Simulation summary

hexagonal beryllium hafnium silicide BeHfSi (No. 194)
functional: GGA-PBEsol
lattice constant a: 3.688 Å
lattice constant c: 7.032 Å
density: 8.645 g/cm³
mean distance to the nearest neighbour: 2.340 Å

O3-sodium cobalt oxide (No. 166), +0.5% biaxial strain parallel to (0001)
functional: r²SCAN
lattice constant a: 2.899 Å
lattice constant c: 15.40 Å
density: 5.065 g/cm³
mean distance to the nearest neighbour: 2.031 Å
shortest distance from O to its first shell of neighbours: 1.940 Å
longest distance from O to its first shell of neighbours: 1.940 Å
experimental value: unstrained NaCoO2 (rhombohedral, ABCABC oxygen packing, R-3m): a = 2.88, c = 15.58 Å (powder)

tetragonal sodium magnesium arsenide NaMgAs (No. 129), -2% biaxial strain parallel to (001)
functional: GGA-PBEsol
lattice constant a: 4.288 Å
lattice constant c: 7.202 Å
density: 3.065 g/cm³
mean distance to the nearest neighbour: 2.772 Å
shortest distance from Na to its first shell of neighbours: 2.977 Å
longest distance from Na to its first shell of neighbours: 3.595 Å
experimental value: unstrained NaMgAs (P4/nmm): a = 4.422, c = 7.138 Å (diffraction)

ferroselite (iron diselenide), under 4 GPa
functional: GGA-PBEsol
lattice constant a: 4.679 Å
lattice constant b: 5.647 Å
lattice constant c: 3.518 Å
density: 7.638 g/cm³
mean distance to the nearest neighbour: 2.308 Å
shortest distance from Fe to its first shell of neighbours: 2.308 Å
experimental value: FeSe2 (Pnnm): a = 4.783, b = 5.777, c = 3.579 Å (50 K, diffraction, on the paper's own axes); FeSe2 (ferroselite, Pnnm) at ambient pressure: density 7.134 g/cm³ (298 K, X-ray cell volume)

AgCuAl2 (R3m)
functional: GGA-PBEsol
lattice constant a: 2.850 Å
lattice constant c: 25.52 Å
density: 6.252 g/cm³
mean distance to the nearest neighbour: 2.621 Å

cubic Al (aluminum) (No. 225)
functional: GGA-PBEsol
lattice constant a: 4.015 Å
density: 2.770 g/cm³
mean distance to the nearest neighbour: 2.839 Å
experimental value: a = 4.049 Å (fcc, powder XRD), density 2.698 g/cm³ (at STP)

rhombohedral ZnSiN2 (zinc silicon nitride) (No. 160), +0.75% biaxial strain parallel to (0001)
functional: PBE+D3(BJ)
lattice constant a: 3.080 Å
lattice constant c: 15.54 Å
density: 4.740 g/cm³
mean distance to the nearest neighbour: 1.785 Å
shortest distance from Si to its first shell of neighbours: 1.655 Å
longest distance from Si to its first shell of neighbours: 1.655 Å

NaNCO (R3m), at 5 GPa
functional: r²SCAN
lattice constant a: 3.344 Å
lattice constant c: 15.02 Å
density: 2.226 g/cm³
mean distance to the nearest neighbour: 1.477 Å
shortest distance from C to its first shell of neighbours: 1.180 Å
longest distance from C to its first shell of neighbours: 1.222 Å
experimental value: NaNCO (F5_1 type, R3m) at ambient pressure: density 1.937 g/cm³; NaNCO (R3m) at ambient pressure: a = 3.576, c = 15.1 Å